{"formula": "BaCaTi2O6", "sg": "Fm-3m", "xc": "MACE-MPA-0+D3(BJ) (machine-learned potential)", "longitudinal speed of sound in a polycrystal [km/s]": 8.185, "transverse speed of sound in a polycrystal [km/s]": 4.731, "elastic Debye temperature [K]": 678.5}
{"formula": "rock-salt indium mononitride", "xc": "PET-OMat-S (machine-learned potential)", "longitudinal speed of sound in a polycrystal [km/s]": 5.758, "transverse speed of sound in a polycrystal [km/s]": 3.327, "elastic Debye temperature [K]": 466.5, "experiment": "InN (P63mc): Debye temperature = 660 K (calorimetric, fit over narrow temperature range, heat capacity Debye fit)"}
{"formula": "cubic Ag2O", "sg": "Pn-3m", "xc": "RPBE", "longitudinal speed of sound in a polycrystal [km/s]": 2.992, "transverse speed of sound in a polycrystal [km/s]": 0.385, "elastic Debye temperature [K]": 48.47, "experiment": "Debye temperature = 90 K"}
{"formula": "Cd4SnSiO8", "sg": "F-43m", "xc": "SevenNet-0+D3(BJ) (machine-learned potential)", "longitudinal speed of sound in a polycrystal [km/s]": 5.312, "transverse speed of sound in a polycrystal [km/s]": 2.375, "elastic Debye temperature [K]": 338.7}
{"formula": "Ba2BiSbO6", "sg": "Fm-3m", "xc": "MACE-MPA-0+D3(BJ) (machine-learned potential)", "longitudinal speed of sound in a polycrystal [km/s]": 5.377, "transverse speed of sound in a polycrystal [km/s]": 2.853, "elastic Debye temperature [K]": 375.8}
{"formula": "cubic elemental antimony", "sg": "Pm-3m, cubic", "xc": "PET-OMat-S (machine-learned potential)", "longitudinal speed of sound in a polycrystal [km/s]": 3.349, "transverse speed of sound in a polycrystal [km/s]": 2.039, "elastic Debye temperature [K]": 216.8, "experiment": "Sb (R-3m): longitudinal speed of sound = 3.4 km/s, transverse speed of sound = 1.8 km/s (295 K), Debye temperature = 200 K (0 to 300 K, approximate value)"}
{"formula": "HfRh3", "sg": "Pm-3m", "xc": "PET-OMat-S (machine-learned potential)", "longitudinal speed of sound in a polycrystal [km/s]": 5.220, "transverse speed of sound in a polycrystal [km/s]": 2.843, "elastic Debye temperature [K]": 380.5, "experiment": "Debye temperature = 400 K (calorimetric, annealed 3 h at 1700 C)"}
{"formula": "cubic BaSnO3", "sg": "Pm-3m", "xc": "revPBE", "longitudinal speed of sound in a polycrystal [km/s]": 5.884, "transverse speed of sound in a polycrystal [km/s]": 3.598, "elastic Debye temperature [K]": 478.0, "experiment": "longitudinal speed of sound = 6.15 km/s (cubic, single crystal, 298 K, flux-grown), transverse speed of sound = 3.82 km/s (polycrystal, 95% dense, 295 K, ultrasonic pulse-echo), Debye temperature = 522 K (cubic, ceramic, from elastic constants)"}
{"formula": "tetragonal Co2NbPt", "sg": "P4/mmm, tetragonal", "xc": "PBEsol", "longitudinal speed of sound in a polycrystal [km/s]": 5.945, "transverse speed of sound in a polycrystal [km/s]": 3.355, "elastic Debye temperature [K]": 474.4}
{"formula": "cubic GeNb", "sg": "Fm-3m, cubic", "xc": "PET-MAD-S 1.6 (machine-learned potential)", "longitudinal speed of sound in a polycrystal [km/s]": 4.785, "transverse speed of sound in a polycrystal [km/s]": 2.244, "elastic Debye temperature [K]": 287.0}
{"formula": "NaCl-type silver monoiodide", "xc": "PET-OMat-S (machine-learned potential)", "longitudinal speed of sound in a polycrystal [km/s]": 2.725, "transverse speed of sound in a polycrystal [km/s]": 1.291, "elastic Debye temperature [K]": 140.7, "experiment": "AgI (B3, F-43m): transverse speed of sound = 0.86 km/s (polycrystal); AgI (phase not stated): longitudinal speed of sound = 2.29 km/s (298 K), Debye temperature = 135 K (300 K)"}
{"formula": "cubic LaZn", "sg": "Pm-3m, cubic", "xc": "MACE-MPA-0 (machine-learned potential)", "longitudinal speed of sound in a polycrystal [km/s]": 3.386, "transverse speed of sound in a polycrystal [km/s]": 1.855, "elastic Debye temperature [K]": 206.2}
{"formula": "B20 ruthenium monosilicide", "xc": "PET-OMat-S (machine-learned potential)", "longitudinal speed of sound in a polycrystal [km/s]": 6.165, "transverse speed of sound in a polycrystal [km/s]": 3.277, "elastic Debye temperature [K]": 460.6}
{"formula": "cubic InOY3", "sg": "Pm-3m, cubic", "xc": "MACE-MPA-0 (machine-learned potential)", "longitudinal speed of sound in a polycrystal [km/s]": 4.746, "transverse speed of sound in a polycrystal [km/s]": 2.807, "elastic Debye temperature [K]": 328.3}
{"formula": "B1 hafnium(III) nitride", "xc": "PET-OMAD-S (machine-learned potential)", "longitudinal speed of sound in a polycrystal [km/s]": 5.836, "transverse speed of sound in a polycrystal [km/s]": 3.382, "elastic Debye temperature [K]": 496.9, "experiment": "Debye temperature = 421 K (calorimetric)"}
{"formula": "cubic CdCu2Pb", "sg": "Fm-3m, cubic", "xc": "PET-OMat-S (machine-learned potential)", "longitudinal speed of sound in a polycrystal [km/s]": 2.754, "transverse speed of sound in a polycrystal [km/s]": 0.726, "elastic Debye temperature [K]": 93.02}